DFT results

[HSE06+D3(BJ)] Na₆SbBi (P-6m2, #187): calculated minimum direct energy gap = 0.468 eV
[GGA-PBE] HfSiO₄ (Cmmm, #65), uniaxially strained by -0.75% along [001]: V/N = 10.3 A^3/atom [experimental value: unstrained HfSiO4 (I41/amd): volume = 10.73 Å³/atom (diffraction)]
[r2SCAN+rVV10] La₂NiSnO₆ (P2₁/c, #14), ferromagnetic: net spin moment = 0.20 μB/atom
[GGA-PBEsol] SnSi₄Ge₅ (I-4, #82) (remark: doubtful): CBM effective mass = 0.26 m_0
[WC] Nb4N2O (P-6m2): V/N = 12.5 A^3/atom
[GGA-PBE] Fe₅Co₃Ni₂ (Cmmm, #65): V/N = 11.5 A^3/atom
[SevenNet-l3i5 (machine-learned potential)] SbTaO₄ (Cmmm, #65): V/N = 13.9 A^3/atom [experimental value: SbTaO4 (Pnna): volume = 13.37 Å³/atom (diffraction)]
[r²SCAN] Ag: V/N = 17.3 A^3/atom [experimental value: volume = 17.05 Å³/atom (293 K, diffraction)]